Simulation summary

Calculations on FrCs2I3F6 (C2/m) with r2SCAN+D4 (remark: doubtful) yield a direction-averaged hole mass mh (harmonic mean) of 1.969 m_e.

With GGA-PBEsol, we obtain for Y4CS3 (I4/mmm) a bulk modulus K of 105 GPa.

Calculations on InGa5Sb6 (P31m) with GGA-PBEsol yield a volume per atom of 29.5 Å^3/atom.

Calculations on Sc3In2GaN6 (P3m1) with GGA-PBEsol (remark: doubtful) yield a low-frequency dielectric constant of 13.3.

With PET-OMat-S (machine-learned potential), we obtain for TiZn2Ga (P4/mmm) an E_f of -0.34 eV per atom.

With HSE06 hybrid DFT, we obtain for CsSnCl2Br (Cm) (remark: without LO-TO splitting) a top zone-centre optical mode of 176 cm^-1.

Calculations on B20 RuGe (P213) (+1% uniaxial strain along [110]) with r2SCAN meta-GGA yield an E(ε) − E(0) of 1.067 meV per atom and a uniaxial normal stress (compression negative) of 2.377 GPa.

Calculations on FeBe3 (P4/mmm) (+0.8% strain applied along the [110] axis) with WC (remark: not the ground state) yield a D(E) averaged from about 0.4 eV below to about 0.4 eV above EF of 0.526 states/eV per atom and a maximum spin magnetic moment on a single atom of 1.037 μ_B.

Calculations on rock-salt strontium monoselenide with HSE06 hybrid DFT yield a theoretical band gap Eg of 3.11 eV. As measured, it has a band gap of 3.81 eV (NaCl type, single crystal, 2 K, indirect, X conduction band to Γ valence band).

With LAK, we obtain for TaRuCoZn (F-43m) a D(E) averaged from about 0.2 eV below to about 0.2 eV above EF of 0.109 states/eV per atom.

Calculations on Cd5SnS5Te (P3m1) (lattice fixed to that of Pb5SnS5Te) with r2SCAN meta-GGA (remark: without LO-TO splitting) yield a top zone-centre optical mode of 280 cm^-1.

With optB88-vdW, we obtain for NbPt2 (Immm) (+1.6% isotropic strain within the (001) plane) a volume per atom of 16.5 Å^3/atom. Experimentally, unstrained NbPt2 (Immm) has a volume of 15.60 Å³/atom (diffraction).